Calculated properties

formula  space group  system  method  remark  result  expt.
Ba4Sn2SeS7  P1  -  PET-OMat-S (machine-learned potential)  -  bulk modulus K 24 GPa  -
TaZrC2  R3m  -  GGA-PBEsol  -  basal-plane resistivity scaling figure of merit (ρ0λ) 10.17 10⁻¹⁶ Ω m²; (ρλ)_c 21.14 10⁻¹⁶ Ω m²  -
Bi1 Y1 Zr1  I4/mmm  -  GGA-PBEsol  -  min. optical phonon freq. at Γ (imag. as negative) 62.86 cm⁻¹  -
Al1 Au1 S1 Se1  I2_12_12_1  -  GGA-PBEsol  doubtful: two programs disagree under PBEsol  mh* (harmonic average over directions) 0.873 m_0  -
rock-salt RbH  Fm-3m  -  PET-OMAD-S (machine-learned potential)  -  bulk modulus K 15 GPa  bulk modulus 10 GPa (powder, high-pressure X-ray diffraction)
wurtzite MnTe  -  -  HSE  not the ground state  calculated energy gap 1.9 eV  MnTe (P63mc): band gap 2.4 eV (film, UV-Vis absorption)
Al6PAs4Sb  Pmm2  -  OFR2  -  mean atomic volume 23 A^3/atom  -
K2FBr  R-3m  -  HSE  -  calculated direct band gap 5.314 eV  -
chalcostibite CuSbS2  -  -  r²SCAN  without LO-TO splitting  top zone-centre optical mode 341 cm⁻¹  CuSbS2 (orthorhombic chalcostibite, Pnma): highest zone-centre phonon 332 cm⁻¹ (film, Raman spectroscopy)
Ag1 Na1 Te1  Cmme  -  HSE  -  calculated energy gap 2.5 eV  -
SbTe5  P2/m  +1% biaxial strain in the (001) plane  r²SCAN  -  cell parameter a 5.901 Å; b-axis lattice constant 4.323 Å; cell length c 7.923 Å; volumetric mass density 6.259 g/cc; mean nearest-neighbour distance 2.982 Å; minimum first-shell distance around Sb 3.090 Å  -
Al1 C1 Mo2  R-3m  in the unit cell of Ti2AlC  GGA-PBEsol  -  min. optical phonon freq. at Γ (imag. as negative) 137.3 cm⁻¹  -
TaOs3  Pm-3m  -  vdW-DF-cx  -  mean atomic volume 15 A^3/atom  -
Cl3 Cs1 Pb1  Pm-3m  in the unit cell of CsYbCl3  WC  -  calculated energy gap 0.8 eV  -
Cs4 Sb2 Zn1  R-3m  -  AK13  -  electron band mass 2.83 m_0  -
Ca1 O1  P6_3/mmc  -  LDA  -  min. optical phonon freq. at Γ (imag. as negative) 203.1 cm⁻¹  -
Ag1 Co2 Hf1  P4/mmm  in the unit cell of HfCo2Cu  PET-OMat-S (machine-learned potential)  without LO-TO splitting  top zone-centre optical mode 274 cm⁻¹  -
macedonite (PbTiO3)  -  uniaxially strained by -1% along [100]  r²SCAN  doubtful  lattice thermal conductivity at 300 K, averaged over x, y and z 6.665 W/m-K; in-plane (⊥ c) lattice thermal conductivity at 300 K 7.647 W/m-K; c-axis lattice thermal conductivity at 300 K 4.702 W/m-K; Tr(κL)/3 at 300 K with zero isotopic mass variance 6.677 W/m-K  unstrained PbTiO3 (P4mm): thermal conductivity 2 W/(m K) (single crystal)
Al1 Ga2 In1 S4 Se2  P1  -  GGA-PBEsol  without LO-TO splitting  top zone-centre optical mode 423 cm⁻¹  -
C1 Sn7  Pm  -  SevenNet-l3i5 (machine-learned potential)  without LO-TO splitting  top zone-centre optical mode 387 cm⁻¹  -
BSeF  R3m  -  LDA  -  elastic stiffness coefficient c13 8.72 GPa; elastic stiffness coefficient c33 43.17 GPa; elastic stiffness coefficient c44 8.57 GPa; Poisson's ratio from the Hill-averaged bulk and shear moduli 0.231  -
Ni1 W2  Cmmm  -  HSE  -  ΔHf 0.3 eV atom⁻¹  -
RuO2  P42/mnm  -0.75% biaxial strain in the (001) plane  PET-OMat-S (machine-learned potential)  -  min. optical phonon freq. at Γ (imag. as negative) 193.6 cm⁻¹  -
Al1 N4 Sc3  Amm2  -  r²SCAN  doubtful: the cell and its end members may not have kept one structure  E_mix (ref. AlN and ScN, both P42/mnm) 70.20 meV per atom  -